DFT results

With DFT-LDA, we obtain for tetragonal ordered Ga0.6Al0.4P0.4Sb0.6 (I-4m2) (+1.5% [110]/[001] shear strain) a calculated energy band gap of 0.2 eV.
With HSE06 hybrid DFT, we obtain for CdHgS2 (Pna21) (+0.75% biaxial strain in the (001) plane) a calculated energy band gap of 1.3 eV.
With HSE06+D3(BJ), we obtain for monoclinic C8H20Cl4Se2Sn (P21/c) (under 1 GPa) a calculated energy band gap of 3.7 eV.
With DFT-LDA, we obtain for tetragonal Ba2Ca2PBiS (I4mm) a calculated energy band gap of 0.4 eV.
With PBE0@PBE, we obtain for tetragonal ordered Ge0.125Si0.875 (P-4m2) a calculated energy band gap of 1.7 eV.
With DFT (PBEsol), we obtain for hexagonal CaAgBi (P63mc) (under 4 GPa) a calculated energy band gap of 0.0 eV.
With DFT (PBEsol), we obtain for SrB2PtO6 (R-3) (-1.2% biaxial strain in the (0001) plane) a calculated energy band gap of 2.3 eV.
Calculations on trigonal Zr3Pt2NiGe3 (P3m1) ((11-20)-plane biaxial strain: -0.5%) with DSH+SOC yield a calculated energy band gap of 0.8 eV.
Calculations on cubic Cd6ZrO8 (Fm-3m) (under 2 GPa) with evGW0@PBEsol yield a calculated energy band gap of 1.1 eV.
With BLYP, we obtain for K2Al2IBr5 (P1) (on the lattice of K2In2IBr5) a calculated energy band gap of 1.6 eV.
Calculations on trigonal ordered SnTe0.25S1.75 (P3m1) ((0001)-plane biaxial strain: +3%) with GW (G₀W₀@r2SCAN) yield a calculated energy band gap of 1.6 eV.
Calculations on monoclinic HfZr2Ni4As4 (Pm) with HSE06 hybrid DFT yield a calculated energy band gap of 0.0 eV.
Measurements on unstrained TiIr (phase not stated) find a band gap of 0 eV (a metal, no gap). Calculations on tetragonal TiIr (P4/mmm) (-0.8% uniaxial strain parallel to [001]) with HSE06 hybrid DFT yield a calculated energy band gap of 0.0 eV.
Calculations on Ba2TiSnO6 (Fm-3m) (-0.75% biaxial strain in the (001) plane) with DFT (PBEsol) yield a calculated energy band gap of 3.1 eV.
With SOGGA, we obtain for Ti3V3MoNi (R-3) a calculated energy band gap of 0.0 eV.
With DFT (PBEsol), we obtain for cubic ZrCo5 (F-43m) a calculated energy band gap of 0.0 eV.
With PBEsol+DMFT, we obtain for monoclinic Co2Ti3O8 (C2/m) a calculated energy band gap of 2.0 eV.
Calculations on hexagonal Sc3YN2 (P63/mmc) ((0001)-plane biaxial strain: -2.4%) with SCAN+rVV10 yield a calculated energy band gap of 0.0 eV.
With GW (G₀W₀@r2SCAN), we obtain for monoclinic ordered In0.4Al0.6N (C2/m) a calculated energy band gap of 3.2 eV.
Calculations on orthorhombic Ti3Ru5Al4 (Pmm2) with DFT (PBEsol) yield a calculated energy band gap of 0.0 eV.
Calculations on monoclinic ordered LiSrAs0.75P0.25 (Pm) (under 2 GPa) with HSE06 hybrid DFT yield a calculated energy band gap of 1.7 eV.
In the lab, YNbO4 (C2/c) shows a band gap of 4.55 eV (monoclinic fergusonite, powder, UV-vis diffuse reflectance). Calculations on fergusonite YNbO4 (C2/c) with HSE06 hybrid DFT yield a calculated energy band gap of 5.3 eV.
With r2SCANh, we obtain for trigonal ordered In0.5Ga0.5P0.25Sb0.75 (P3m1) ((0001)-plane biaxial strain: -2.4%) (remark: doubtful) a calculated energy band gap of 0.2 eV.
With DFT-LDA, we obtain for triclinic C14H14Cl2N2OZn (P-1) a calculated energy band gap of 1.8 eV.